compound	space group	case	theory	calculated electronic band gap [eV]	measured
PtPdNi2Si4	Pm	uniaxial [010] strain of +2.25%	r2SCAN	0.00	-
MgZnO2	R-3m	+0.5% uniaxial strain along [11-20]	PBEsol	2.17	Mg0.5Zn0.5O (alloy): band gap 4.5 eV (film)
CuMnSb	I-4m2	-1% biaxial strain in the (100) plane	rev-vdW-DF2	0.00	unstrained CuMnSb (F-43m): band gap 0 eV (a metal, no gap)
Ag	C2/m	(001) plane strained biaxially by -1.2%	WC	0.00	unstrained Ag (Fm-3m): band gap 0 eV (a metal, no gap)